Calculated properties

compound & symmetry & case & theory & remark & result & observed \\
\hline
Ga$_{2}$SiTe & I$\bar{4}$2d, No. 122 & - & r²SCAN+rVV10 & - & shear modulus 36 GPa; Young's modulus E 89 GPa & - \\
KGdMo2O8 & P-1 & - & r²SCAN+U & the magnetic order is undecided & magnetic moment 0.00 Bohr magnetons per atom & - \\
GeO & P2$_{1}$2$_{1}$2$_{1}$, No. 19 & - & HSE06 & - & ΔH$_{f}$ -1.09 eV/atom & GeO (phase not stated): formation enthalpy = -262 kJ/mol, or -1.36 eV/atom (298 K) \\
Zr$_{3}$Rh$_{3}$In intermetallic & Cmcm, No. 63 & - & r2SCAN & - & ΔH$_{f}$ -0.72 eV/atom & - \\
calcium tungsten oxide Ca$_{3}$WO$_{6}$ & R$\bar{3}$, No. 148 & (21$\bar{3}$4)-oriented surface & r²SCAN+rVV10 & - & IP 4.49 eV & - \\
TaRhGa intermetallic & P$\bar{6}$2m, No. 189 & - & the Boltzmann equation for a metal (on r²SCAN's electron-phonon coupling, with PBEsol's spin-orbit correction) & - & r2SCAN electron mean free path at 300 K, including any spin-orbit correction 3.0 nm; resistivity due to phonon scattering at 300 K, calculated with the r2SCAN functional and any correction for spin-orbit interaction 90.62 μΩ·cm; electrical resistivity of a square nanowire 8 nm wide at 300 K (r2SCAN, with any SOC correction) 59.1 μΩ·cm; electron transport relaxation time τ$_{tr}$ at 300 K (Drude model, r2SCAN, incl. any SOC correction) 5.7 fs; electrical resistivity anisotropy ratio (max/min) 2.62; phonon-limited resistivity along the most conductive direction at 300 K 53.27 μΩ·cm & - \\
lanthanum platinum germanide La$_{2}$PtGe & P2$_{1}$/m, No. 11 & - & r²SCAN with the coupling to phonons & - & r2SCAN Sommerfeld coefficient 3.53 mJ/(mol K²) & - \\
Heusler Co$_{2}$ZrSn & Fm$\bar{3}$m, No. 225 & - & r²SCAN, at 300 K with vibrations & - & equilibrium volume at 300 K (r2SCAN + phonons) 15.49 Å³/atom & volume = 15.13 Å³/atom (diffraction) \\
magnesium gallium selenide Mg$_{2}$Ga$_{2}$Se$_{5}$ & P$\bar{3}$m1, No. 164 & - & Boltzmann equation in r²SCAN+rVV10 & - & relative coherence contribution to the lattice thermal conductivity at 300 K (BTE, r2SCAN) 2.23 %; anisotropy factor κ$_{lat}$(max)/κ$_{lat}$(min) at T = 300 K from the BTE with the r2SCAN meta-GGA 7.53; smallest eigenvalue of the κ$_{L}$ tensor at 300 K (r2SCAN-BTE) 1.00 W/m·K; average frequency-normalised phonon linewidth at 300 K (Boltzmann transport, r2SCAN) 2.05 %; directionally averaged κ$_{L}$ at 300 K (r2SCAN, with vdW corrections for layers and chains) 5.33 W/m·K & - \\
Ag$_{2}$HgSiSe$_{2}$S$_{2}$ & Pmn2$_{1}$, No. 31 & - & r2SCAN & - & density 5.76 g/cm³; energy relative to competing phases 39 meV/atom; cohesive energy of the solid 3.09 eV/atom & - \\
nickel platinum boride Ni$_{3}$Pt$_{2}$B$_{2}$ & C2/m, No. 12 & - & Meep, on r²SCAN & - & wire-grid polarisation extinction ratio for 365 nm light 23.6 dB; wire-grid transmittance T at λ = 365 nm 65 % & - \\
kesterite Cu$_{2}$ZnGeTe$_{4}$ & - & - & r2SCAN & - & visible light transmission (VLT) at 200 nm film thickness 1 %; Q$_{LSP}$ (−ε′/ε″) at 555 nm 0.00; R(555 nm) 30 %; absolute reflectance anisotropy between polarizations at 555 nm 4 points & - \\